{"compound": "monoclinic Te2GeO6", "space_group": "P21/c, monoclinic", "method": "PBE0@PBE", "calculated direct gap Eg,dir [eV]": 6.134}
{"compound": "monoclinic SnGeSi2O8", "space_group": "Pm, monoclinic", "system": "+2.4% uniaxial strain along [001]", "method": "PBE0@PBE", "calculated direct gap Eg,dir [eV]": 4.945}
{"compound": "monoclinic La8N4S3Se3", "space_group": "Pm, monoclinic", "system": "-2.25% biaxial strain in the (001) plane, other dimensions held", "method": "PBE+D4", "calculated direct gap Eg,dir [eV]": 1.380}
{"compound": "monoclinic ScAlIn2N4", "space_group": "P2/m, monoclinic", "system": "+2% biaxial strain in the (001) plane", "method": "HSE06", "calculated direct gap Eg,dir [eV]": 1.942}
{"compound": "trigonal CaMg2Bi2", "space_group": "P-3m1, trigonal", "system": "+0.5% uniaxial strain along [1-100]", "method": "r2SCAN0", "calculated direct gap Eg,dir [eV]": 2.057}
{"compound": "monoclinic Bi4S3Te3", "space_group": "Cm, monoclinic", "system": "+2.4% biaxial strain in the (100) plane", "method": "HSE06@PBE", "calculated direct gap Eg,dir [eV]": 0.569, "experiment": "unstrained Bi2Te1.5S1.5 (alloy, R-3m): band gap = 0.2 eV (ARPES at 10-80 K)"}
{"compound": "tetragonal Cd3SeTe2", "space_group": "I-4m2, tetragonal", "system": "at 4.5 GPa", "method": "WC", "calculated direct gap Eg,dir [eV]": 0.691}
{"compound": "hexagonal zinc sulphide", "space_group": "P63mc, hexagonal", "system": "+2% biaxial strain in the (0001) plane", "method": "PBE", "calculated direct gap Eg,dir [eV]": 2.279, "experiment": "unstrained ZnS (sphalerite, F-43m): band gap = 3.6 eV"}
{"compound": "monoclinic zirconium dioxide", "method": "LDA", "calculated direct gap Eg,dir [eV]": 3.514, "experiment": "smallest direct gap = 5.3 eV (monoclinic, electron energy loss spectroscopy)"}
{"compound": "triclinic Sc8YInN10", "space_group": "P-1, triclinic", "method": "HSE06", "calculated direct gap Eg,dir [eV]": 1.949}
{"compound": "trigonal HfSnPtSe6", "space_group": "P3m1, trigonal", "system": "+1% uniaxial strain along [1-100]", "method": "HSEsol", "remark": "doubtful: the step to a band edge, which was taken from another method's bands, may not hold here", "calculated direct gap Eg,dir [eV]": 1.325}
{"compound": "monoclinic CaSc2ZrO6", "space_group": "P21/c, monoclinic", "method": "HSE06", "calculated direct gap Eg,dir [eV]": 4.910}
{"compound": "tetragonal GaAlSb2", "space_group": "P-4m2, tetragonal", "method": "WC", "calculated direct gap Eg,dir [eV]": 0.260}
{"compound": "orthorhombic Na12Au2CuAgO8", "space_group": "Amm2, orthorhombic", "system": "-3% biaxial strain in the (001) plane", "method": "PBE", "calculated direct gap Eg,dir [eV]": 1.565}
{"compound": "orthorhombic SnSi2O6", "space_group": "C222, orthorhombic", "method": "HSE06@PBE", "calculated direct gap Eg,dir [eV]": 5.163}
{"compound": "rhombohedral Li2TaNbO6", "space_group": "R-3, rhombohedral", "method": "PBE+U", "calculated direct gap Eg,dir [eV]": 2.902}